DFT results

crystal  space group  system  method  result  expt.
TaWS4  P-3m1, trigonal  -  PBE+D3(BJ)  a-axis length 3.227 Å; c-axis length 24.09 Å; crystallographic density D_x 7.535 g/cm^3; average nearest-neighbor distance ⟨d_NN⟩ 2.436 Å; minimum first-shell coordination distance d_min of S 2.421 Å; distance from S to its farthest first-shell neighbor 2.452 Å  -
Pt2Si  I4/mmm  +2.4% biaxial strain in the (110) plane  PBEsol  a-axis length 3.950 Å; c-axis length 6.094 Å; crystallographic density D_x 14.62 g/cm^3; average nearest-neighbor distance ⟨d_NN⟩ 2.494 Å; minimum first-shell coordination distance d_min of Pt 2.494 Å; distance from Pt to its farthest first-shell neighbor 3.047 Å  unstrained Pt2Si (I4/mmm): density = 16.268 g/cm³ (X-ray); unstrained Pt2Si (I4/mmm): a = 3.948, c = 5.963 Å (diffraction)
ScAl2N3  P3m1, trigonal  +1% biaxial strain in the (0001) plane  PBEsol  a-axis length 3.225 Å; c-axis length 7.914 Å; crystallographic density D_x 3.284 g/cm^3; average nearest-neighbor distance ⟨d_NN⟩ 1.929 Å; minimum first-shell coordination distance d_min of N 1.894 Å; distance from N to its farthest first-shell neighbor 2.129 Å  -
WMoS2Se2  Cm, monoclinic  -0.75% biaxial strain in the (100) plane  r2SCAN+D3(BJ)  a-axis length 12.93 Å; b lattice parameter 3.212 Å; c-axis length 11.12 Å; crystallographic density D_x 7.294 g/cm^3; average nearest-neighbor distance ⟨d_NN⟩ 2.436 Å; minimum first-shell coordination distance d_min of S 2.385 Å  -
α-GeTe  R3m  -  PBEsol  a-axis length 4.162 Å; c-axis length 10.49 Å; crystallographic density D_x 6.336 g/cm^3; average nearest-neighbor distance ⟨d_NN⟩ 2.827 Å; minimum first-shell coordination distance d_min of Ge 2.827 Å; distance from Ge to its farthest first-shell neighbor 3.132 Å  a = 4.164, c = 10.69 Å (rhombohedral, 298 K, hexagonal axes), density = 6.29 g/cm³ (rhombohedral, low-temperature, x-ray density)
Eu2Ni5Cu5  Pmmm  -  PBE+U  a-axis length 3.990 Å; b lattice parameter 5.075 Å; c-axis length 8.842 Å  -
K2RbBiCl6  Fm-3m  -  r2SCAN  a-axis length 11.49 Å; crystallographic density D_x 2.562 g/cm^3; average nearest-neighbor distance ⟨d_NN⟩ 3.004 Å  -
Gd7Ni5In6Ge3  P-6, hexagonal  -  PBE+U  a-axis length 11.29 Å; c-axis length 4.086 Å  -